Calculated properties

crystal; space group; system; experimental value; theory; remark; result
InSbSeTe₂; R3m, rhombohedral; 2D sheet, 1-layer; -; optB86b-vdW; doubtful; EA 4.98 eV
β-silicon nitride(0001); -; 4.4 Å thin film; Si3N4 (phase not stated): mean surface energy 1.8 J/m² (powder, clean, not oxidised); LDA; doubtful: it includes the strain energy of another functional's geometry; surface energy 3.26 J m-2
Zn2SiO4; I-42d; neutral Si vacancy, 28-atom cell; undoped Zn2SiO4 (willemite, R-3): band gap 5.4 eV; HSE06@PBE; doubtful; theoretical largest spacing between adjacent energy levels near the Fermi level 1.738 eV
rhodium dioxide; P4₂/mnm, tetragonal; v_Rh[0] defect, supercell of 24 atoms, under oxygen-rich conditions; -; SevenNet-l3i5 (machine-learned potential); -; ΔEf 3.15 eV
NbMoSe4; P-3m1; Ta substituting for Nb, 25% Ta; -; PBE+D3(BJ); -; "lattice parameter a 3.350 Å; ⟨dNN⟩ (dopant site, 6-fold coordination) 2.581 Å; ΔV_atom/V_atom 0.018 %"
Sn₂BiSb₃Te₈; Pm, monoclinic; 2D sheet, 1-layer; -; rev-vdW-DF2; -; theoretical band gap 0.66 eV
Hg₃Zn₃TeSe₅; P31m, trigonal; -; -; Stillinger-Weber (force field); -; "arithmetic mean of the Voigt and Reuss shear moduli 23.88 GPa; Young's modulus (Voigt–Reuss–Hill average) 63.14 GPa; max. Γ phonon freq. (computed cell) 309.5 1/cm; excess enthalpy over a mechanical mixture of P3m1 HgZnSe₂ and P3m1 HgZnTe₂ -0.535 meV per atom"
MnP-type palladium monogermanide; -; -; volume 15.75 Å³/atom (diffraction); optB88-vdW; -; mean atomic volume 17.1 A^3/atom
titanium molybdenum nitride (TiMoN); I4₁md, tetragonal; -; -; MACE-MPA-0 (machine-learned potential); -; "second-order elastic constant C44 100.3 GPa; isotropic Poisson ratio (VRH) 0.325; longitudinal wave speed cL in a polycrystal 7.065 km s⁻¹; shear sound speed (polycrystalline) 3.596 km s⁻¹; ΘD (elastic) 521.8 K"
MoAsI; R3m; sheet, 1 layer; -; PBE+D3(BJ); -; cleavage energy Ecl 1.01 J m-2
Fe9In2GeC3; P-3m1; -; -; RPBE; -; magnetic moment per atom 0.63 μB/atom
strontium cadmium silicide (SrCdSi₃); I4mm, tetragonal; (100) surface plane, 7.0 Å thin film; -; revPBE+D3(BJ); doubtful: it includes the strain energy of another functional's geometry; surface energy 0.88 J m-2
tantalum tungsten carbide (Ta₅WC₆); Cmmm, orthorhombic; -; -; PBE; -; "lattice parameter a 4.456 Å; cell length b 13.39 Å; length of lattice vector c 4.457 Å; ρ_calc 14.49 g cm⁻³; mean distance to the closest neighbouring atom 2.223 Å; shortest interatomic distance 2.209 Å"
BeCdSSe(112̄0); R3m, rhombohedral; 7.7 Å thin film; -; PET-OMat-S+D3(BJ) (machine-learned potential); -; surface energy 0.50 J m-2
PaSO; F4̄3m, cubic; N_S defect, 1 out of 8; -; PBEsol; -; substitutional energy -3.27 eV
tellurium-I(0001); -; 4.0 Å thin film; Te (P3121): work function 4.73 eV (thermal work function); HSE06+D3(BJ); -; work function φ 4.30 eV